Calculated properties

With HSE06@PBE, we obtain for the (11-20) surface of AlBN2 (P3m1) (7.1 Å film) an ionization potential of 5.83 eV. With PBE, we obtain for FeCoNi (P3m1) a formation energy of 0.03 eV per atom. Calculations on a sheet of orthorhombic GeS (Pnma) (2 layers) with HSE06 yield a computed band gap of 2.14 eV. When GeS (Pnma) is measured, the band gap is 1.6 eV (nanostructure, 60 layers, absorption edge). With r2SCAN, we obtain for neutral antisite Ge on the W sublattice in WTi3Si3Ge (Pm) (32-atom cell, from the pure elements) a formation energy of 1.20 eV. Calculations on the (110) surface of platinum nickel silicide PtNiSi2 (P4mm) (9.2 Å film) with PBEsol yield a surface energy of 0.93 J/m². Calculations on WReSe4 (Cm) with PBE+D3(BJ) yield a volume of 19.7 Å³ per atom. Calculations on TiGeSi (010) (Fdd2) (4.3 Å film) with LDA yield a mean distance to the nearest neighbour of 2.468 Å, a distance between the film's outermost nuclei of 2.635 Å and a shortest distance between two atoms of 2.449 Å. Calculations on substitutional Ge on the Al site (4-fold site) in intermetallic SrAl4 (I4/mmm) (1 in 20) with PET-OMat-S (machine-learned potential) yield a substitution energy of -0.03 eV. With PBEsol, we obtain for CdZnAsI (11-20) (R3m) (6.6 Å film) a mean distance to the nearest neighbour of 2.489 Å, a distance between the film's outermost nuclei of 5.082 Å and a shortest distance between two atoms of 2.326 Å. Calculations on Zr2N2O (Pnma) with PBEsol yield a lattice constant a of 8.473 Å, a lattice constant b of 3.108 Å, a lattice constant c of 8.405 Å, a density of 6.795 g/cm³, a mean distance to the nearest neighbour of 2.211 Å and a shortest distance between two atoms of 2.168 Å. Calculations on Bi2SSeTe (R3m) with PBE+D3 (remark: doubtful: it includes the strain energy of another functional's geometry) yield a formation energy of -0.31 eV per atom. With LDA, we obtain for the (100) surface of matlockite (PbFCl) (P4/nmm) (6.1 Å film) an ionization potential of 6.46 eV.